At the SevenNet-0 (machine-learned potential) level, orthorhombic KLaO6Zr2 (Pmm2) shows a mean atomic volume of 14.8 Å3/atom.
According to PET-MAD-S 1.6 (machine-learned potential), pyrochlore lutetium dititanate has a mean atomic volume of 11.3 Å3/atom.
According to r²SCAN, BaHCl (P63/mmc) has a mean atomic volume of 23.5 Å3/atom. Experimentally, BaHCl (P4/nmm) has a volume of 23.32 Å³/atom (diffraction).
According to HSE06@PBE, a sheet of Sb2SeTe2 (+0.5% biaxial strain in its plane) has a theoretical minimum direct band gap of 1.242 eV.
At the PBEsol level, trigonal Mo2Ru3 (P-3m1) (at 2.5 GPa) shows a density of states within about 0.2 eV of the Fermi energy of 0.972 states/eV per atom.
According to PBE+rVV10L, Ir2GeSi (P21) (+1.5% biaxial strain in the (001) plane) (remark: doubtful) has a density of states within about 0.2 eV of the Fermi energy of 0.126 states/eV per atom.
At the PBEsol level, monoclinic N7Nb2Ti5 (C2/m) (C2/m order with 33% unlike pairs) (remark: doubtful: it includes the strain energy of another functional's geometry) shows an energy difference ΔE with respect to the C2/m arrangement having 48% dissimilar-atom pairs of 1.897 meV per atom.
According to PBEsol, Lu2YSc3O9 (P3m1) (-1.5% biaxial strain in the (0001) plane) has a mean atomic volume of 11.7 Å3/atom.
At the PBE level, cubic Ag3Ni (Pm-3m) (on the lattice of PtAg3) shows a ν_H of 0.364, a polycrystalline longitudinal elastic wave velocity v_l of 3.391 km s⁻¹, a polycrystalline shear wave velocity of 1.568 km s⁻¹ and an elastic-constant Debye temperature T_D of 203.6 K.
According to PBEsol, BaSrTi2O6 (P4mm) (+1.5% biaxial strain in the (001) plane) has a theoretical E_g of 1.80 eV. When Ba0.5Sr0.5TiO3 (alloy, Pm-3m) is measured, the optical gap is 3.2 eV (film, spin-coated at 8000 rpm on Si, annealed at 850 C, Tauc plot from reflectance).
According to PBEsol, tetragonal Hf2LaRbS6 (P4/mmm) has a directionally averaged hole effective mass (harmonic mean) of 0.676 m_0.
At the rev-vdW-DF2 level, rhombohedral CPbSeTi (R3m) (-0.75% biaxial strain in the (0001) plane) shows a (0001) out-of-plane strain of 0.502 %.
At the PBE level, cubic Mg4O8SiTi (F-43m) shows a formation energy per atom of -2.84 eV/atom.
At the PW91 level, tetragonal AsHLi4 (I41/a) (-2.25% uniaxial strain along [001]) shows an average electron effective mass of 0.32 m_0.
According to PBEsol, orthorhombic Ag3Li3Sn2 (Pmm2) (+2% biaxial strain in the (001) plane, other dimensions held) has a mean nearest-neighbour distance of 2.854 Å, a shortest center-to-vertex distance in the Li coordination polyhedron of 2.837 Å and a distance from lithium to the furthest atom in its first coordination sphere of 3.064 Å.
According to PBEsol, monoclinic Ge2MoSi2W (C2/m) (-0.75% biaxial strain in the (010) plane) has a theoretical E_g of 0.00 eV.